First-principles data

Task: estimate the HSE06 result for Cl substituting for O in NbO (Pm-3m) (1 in 12).
Answer: substitution energy E_sub 5.56 eV

Task: estimate the PBEsol result for Ta4MnSi (P4/mcc).
Answer: C33 300.1 GPa, C44 88.68 GPa, VRH Poisson's ratio 0.323, longitudinal wave velocity of the polycrystalline aggregate 4.873 km s⁻¹, S-wave velocity of the polycrystalline material 2.494 km s⁻¹ and Debye temperature derived from elastic moduli 331.3 K

Task: estimate the optPBE-vdW result for Cu incorporated on the Mg sublattice in orthorhombic ordered Mg0.25Zn0.75O (Cmcm) (1 in every 4 substituted).
Answer: total magnetization of the cell 1 μB and highest spin magnetic moment among all atomic sites 0.577 μB

Q: What does HSE06 give for the tetragonal AuIn8 (1 0 0) surface (I4/mmm) (9.8 Å thick film)?
A: The average DOS within approximately ±0.2 eV of the Fermi level is 0.314 states/eV per atom.

Q: What does r2SCAN give for the tetragonal Sc4ZrNi5 (1 0 1) surface (P4/mmm) (9.2 Å thick film)?
A: The electron work function is 3.71 eV.

Q: What does r2SCAN give for a neutral Al-on-C antisite (next to 6 Ti) in trigonal Ti3WAl2C2 (P3m1) (periodic cell with 32 atoms)?
A: The average outward displacement of the defect's nearest neighbors is 0.243 Å and the maximum host-atom displacement Δr_max is 0.256 Å.

Task: estimate the HSE06 result for H substituting for O (site 1 of 3) in Ba3Ga3Si2NbO14 (P321) (7.14% H).
Answer: calculated occupied-unoccupied gap 0.079 eV, total magnetization of the cell 1 μB and highest spin magnetic moment among all atomic sites 0.735 μB

Q: What does r2SCAN give for zinc-blende BP (F-43m)?
A: The average volume per atom is 11.6 Å³ per atom.
Measurements on it find a volume of 11.68 Å³/atom (diffraction).

Q: What does r2SCAN give for fcc Ir (Fm-3m)?
A: The average DOS within approximately ±0.4 eV of the Fermi level is 0.878 states/eV per atom.

Q: What does r²SCAN+D3(BJ)-ATM give for the rhombohedral SrRh2Zn (10-10) surface (R-3m) (7.6 Å thick film)?
A: The average DOS within approximately ±0.2 eV of the Fermi level is 0.969 states/eV per atom.

Task: estimate the r2SCAN result for a neutral Ga monovacancy in tetragonal Sr2AgGa (P4/mmm) (periodic cell with 32 atoms).
Answer: average DOS within approximately ±0.4 eV of the Fermi level 0.664 states/eV per atom

Task: estimate the PBEsol result for triclinic Ir4SnP11 (P1) (dopants on mutually distant sites) (remark: doubtful).
Answer: pairwise interaction energy ΔE_int (positive = repulsive) -0.120 eV